Computed values

* PbB₂HfO₆ (R3̄): HSEsol mean electron mass 0.69 m_e
* VBr₃ (C2/m), ferromagnetic: SOGGA11 (remark: doubtful: it includes the strain energy of another functional's geometry) energy of formation -0.74 eV/atom; vs measured: VBr3 (hexagonal, R-3): formation enthalpy -446 kJ/mol (298 K)
* C7H9NO2S (P1), at 2 GPa: r2SCAN+D3(BJ) (remark: doubtful: the cell isn't fully relaxed) calculated band gap 4.14 eV
* C2N4O4Se3 (C2/c): r2SCAN+D4 energy of formation 0.35 eV/atom
* Sr₂PtAl (R3m), under biaxial strain of +2.4% in the (0001) plane: mBEEF density of states within about 0.2 eV of the Fermi level 0.822 states/eV per atom, mean Fermi velocity 4.432 10⁵ m/s, mean in-plane stress, positive in tension 1.588 GPa
* SO4 (C2/c): DFT (LDA) net moment 0.40 μB/atom
* PbSiAs₂ (I4̄2d), at the lattice parameters of CdSiAs₂: LAK calculated band gap 0.00 eV
* CuFeBr2I2 (P1), -2% biaxial strain in the (010) plane: r2SCAN+rVV10 calculated band gap 0.83 eV
* Li₆MoO₆ (R3̄): hybrid DFT (HSE06) calculated band gap 4.20 eV
* LiLuNiSi (F4̄3m): HISS mean electron mass 0.44 m_e
* Ag₄TiGeSe₂Te₄ (Cm): DFT (r2SCAN) density 5.774 g/cm³, mean distance to the nearest neighbour 2.567 Å, lattice constant a 7.453 Å, lattice constant b 13.11 Å, lattice constant c 7.182 Å, β of the conventional cell 90.57 °
* BaAsP₂ (P1̄): hybrid DFT (HSE06) volume 25.8 Å³/atom
* Sc2Al3BN6 (R3): hybrid DFT (HSE06) calculated smallest direct gap 4.675 eV, hole mass (harmonic mean over directions) 2.646 m_e
* ordered Mg₀.₅Hg₀.₅Te (Pmn2₁), ε_[010] = -0.75%, uniaxial: hybrid DFT (HSE06) calculated smallest direct gap 1.333 eV, hole mass (harmonic mean over directions) 0.415 m_e, energy relative to the unstrained cell 0.244 meV/atom, uniaxial stress, positive in tension -0.299 GPa
* Ca₃PdGa₃Ge₂ (P6̄2m), under biaxial strain of +3% in the (0001) plane: DFT (PBEsol) density of states within about 0.2 eV of the Fermi level 0.294 states/eV per atom, energy relative to the unstrained cell 12.32 meV/atom, mean in-plane stress, positive in tension 3.340 GPa
* L12 CoPt₃, ε_[001] = +0.5%, uniaxial: DFT (PBEsol) net moment 0.71 μB/atom; vs measured: unstrained Co0.25Pt0.75 (Pm-3m): saturation moment per atom 0.7 μB
* C₁₀H₁₂N₂O₈S₂ (P1̄): rVV10 (remark: doubtful) mean electron mass 4.98 m_e
* NbW₄Mo (C2/m): MACE-MPA-0 (machine-learned potential) lowest optical phonon at the zone centre (negative if imaginary) 147.0 cm⁻¹
* PdPt₂SbTe (P2₁/m): PET-OMat-S (machine-learned potential) bulk modulus 80 GPa
* TiTaCo₄Ni₂ (Pmm2), at the lattice parameters of TiTaCo₄Pt₂: DFT (r2SCAN) (remark: doubtful) density of states within about 0.2 eV of the Fermi level 0.426 states/eV per atom, spin polarisation near the Fermi level -86.00 %, largest spin moment on one atom 1.455 μB, orbital moment of the most magnetic element 0.053 μB
* IrCuAl₆ (P6̄m2): DFT (r2SCAN) density of states within about 0.2 eV of the Fermi level 0.301 states/eV per atom
* CH₃SiNO (Pnma), pressure: 6 GPa: r2SCAN+D3(BJ) lattice constant a 7.371 Å, lattice constant b 5.554 Å, lattice constant c 6.394 Å, density 1.855 g/cm³, mean distance to the nearest neighbour 1.340 Å, shortest distance from N to its first shell of neighbours 1.188 Å; vs measured: CH3SiNO (Pnma): a = 7.96, b = 6.52, c = 7.1 Å (single crystal, 138 K, single-crystal X-ray diffraction, on the paper's own axes)
* CaNbNO₂ (I4/mcm): RPA@r2SCAN energy of formation -2.37 eV/atom
* chalcopyrite AgAlSe₂, under biaxial strain of +1% in the (001) plane: DFT (r2SCAN) volume 24.7 Å³/atom; vs measured: unstrained AgAlSe2 (I-42d): volume 23.83 Å³/atom (diffraction)